Simulation summary

GGA-PBEsol run on Ta2Ir [I4/mcm] finished: mean atomic volume = 17.1 Å³/atom
GGA-PBEsol run on SbCoF6 [R-3] finished: mean atomic volume = 15.4 Å³/atom
r²SCAN run on ordered In0.5Ga0.5Se [C2/c] finished: mean atomic volume = 27.2 Å³/atom
optPBE-vdW run on BaGe2 [R-3m] finished: mean atomic volume = 30.4 Å³/atom [experimental value: BaGe2 (I41/amd): volume 27.76 Å³/atom (diffraction)]
r²SCAN run on Sn5C3Ge2 [I-4m2] finished: mean atomic volume = 20.5 Å³/atom
DFT-LDA run on Rb2LiYCl6 [Fm-3m] finished: mean atomic volume = 25.1 Å³/atom
HSE run on Bi2O2Se [I4/mmm] finished: mean atomic volume = 18.4 Å³/atom [experimental value: volume 18.49 Å³/atom (diffraction)]
N12 run on ordered In0.5Al0.5P [P3m1], (0001)-plane biaxial strain: +3% finished: mean atomic volume = 23.2 Å³/atom
OFR2 run on CaY2InC [P4/mmm] finished: mean atomic volume = 23.8 Å³/atom
WC run on Ag2CuAl9 [P-3m1] finished: mean atomic volume = 16.0 Å³/atom
PET-OMat-S (machine-learned potential) run on In2Ga2AsP3 [Pmm2] finished: mean atomic volume = 24.3 Å³/atom
GGA-PBEsol run on KRbLaYTe4 [P2/m], (001)-plane biaxial strain: -1.6% finished: mean atomic volume = 36.4 Å³/atom
r2SCAN+D3(BJ) run on Y2LuF3Br6 [C2/m] finished: mean atomic volume = 28.1 Å³/atom
PET-OMat-S (machine-learned potential) run on NiZnTe [F-43m] finished: mean atomic volume = 18.1 Å³/atom
GGA-PBEsol run on B3Al2P2Sb3 [R3m] finished: mean atomic volume = 18.9 Å³/atom
GGA-PBEsol run on SrAuAs [P6_3/mmc] finished: mean atomic volume = 24.1 Å³/atom
r²SCAN run on Nb2TiSiC4 [P3m1] finished: mean atomic volume = 12.9 Å³/atom
r²SCAN run on YBi3O4Se2 [Amm2] finished: mean atomic volume = 18.3 Å³/atom
GGA-PBEsol run on BaAg2Si2 [I4/mmm], (110)-plane biaxial strain: -1% finished: mean atomic volume = 20.6 Å³/atom
HSE run on rock-salt NbC [Fm-3m], ε_[111] = +1.5%, uniaxial finished: mean atomic volume = 11.1 Å³/atom [experimental value: unstrained NbC (Fm-3m): volume 11.16 Å³/atom (diffraction)]
PET-MAD-S 1.6 (machine-learned potential) run on PbCdSn2Se4 [P2/m], +1.5% uniaxial strain along [100] finished: mean atomic volume = 27.0 Å³/atom
SevenNet-l3i5 (machine-learned potential) run on Mg2LuAg [F-43m] finished: mean atomic volume = 21.8 Å³/atom
HSE run on Ba2AuCu [Fm-3m] finished: mean atomic volume = 32.2 Å³/atom
HISS run on Sn3SeTeS [C2] (remark: doubtful: the cells may differ in a second way, such as a distortion that only some of them made, so their differences needn't come from the stated change) finished: mean atomic volume = 28.6 Å³/atom